Simulation summary

At the PBE+U level, SnV3O7 [P21/m] shows a total magnetic moment per atom of 0.27 μ_B/atom.

According to DFT-LDA, SiO2 [P3121] has a lattice parameter a of 4.877 Å, a lattice parameter c of 5.382 Å, a calculated density of 2.699 g/cm³, an average nearest-neighbor distance of 1.613 Å, a shortest Si nearest-neighbour distance of 1.613 Å and a largest Si–ligand distance in the first coordination shell of 1.619 Å. In the lab, SiO2 (P3121) shows a = 4.91, c = 5.4 Å (low quartz (trigonal), low-temperature form, called beta in source) and a density of 2.65 g/cm³ (β-quartz (low-temperature, trigonal), 298 K).

According to PBE+U, Cd2FeAsO6 [Cmc2_1, #36] has an atomic volume of 13.9 Å³/atom.

At the GGA-PBE level, YScCoNi [Pmc21] shows a lattice parameter a of 3.911 Å, a cell length b of 5.399 Å, a lattice parameter c of 6.951 Å, a calculated density of 5.691 g/cm³ and an average nearest-neighbor distance of 2.582 Å.

At the GFN1-xTB (tight binding) level, In3Ga2P5 [R3m, #160] (biaxial ε∥ = -3%, (0001) plane) shows an E_strain of 19.11 meV/atom and an average in-plane stress (σxx + σyy)/2 (tensile > 0) of -4.300 GPa.

At the SevenNet-0 (machine-learned potential) level, Ag2Au2TeSe [Amm2, #38] (remark: without LO-TO splitting) shows a highest-frequency Γ mode without LO–TO splitting of 175 cm-1.

According to PET-OMat-S (machine-learned potential), Li4NiHg2Sn [R3m, #160] has a bulk modulus K of 48 GPa.

At the PBE0@PBE level, GaAl2P2As [Imm2, #44] ([001], [100] shear strain component = +1.5%) shows a calculated minimum direct energy gap of 2.888 eV.

At the GGA-PBEsol level, Ir2Ni6GeSi7 [Pm] shows an enthalpy of formation of -0.59 eV/atom.

At the GGA-PBEsol level, CuSc [Cmcm] shows a DOS near EF (about ±0.2 eV) of 0.835 states/eV per atom.

According to GGA-PBEsol, AuCuAl4 [Cccm, #66] has an enthalpy of formation of -0.22 eV/atom.

At the GGA-PBE level, PtBi [Pm-3m, #221] (remark: doubtful: it includes the strain energy of another functional's geometry) shows an E − E(P63/mmc) of 233.0 meV/atom.

At the DFT-LDA level, orthorhombic LaScO3 [Pnma, #62] (biaxial ε∥ = +2.4%, (001) plane) shows a calculated minimum direct energy gap of 3.998 eV. In experiments on unstrained LaScO3 (Pnma), the band gap is 6.0 eV (onset of optical conductivity).

According to GGA-PBE, ZrPdSn [F-43m, #216] ((111) biaxial strain, ε∥ = +1.5%, ε⊥ = 0) has a softest optical mode frequency at q = 0 (negative if unstable) of 157.4 cm-1.

According to GGA-PBE, FeNiB [Ima2] (+3.6% biaxial strain in the (001) plane, other dimensions held) has a total magnetic moment per atom of 0.86 μ_B/atom.

At the PBE+D3(BJ) level, Sn2N [I4_1/amd, #141] shows a DOS near EF (about ±0.2 eV) of 0.440 states/eV per atom.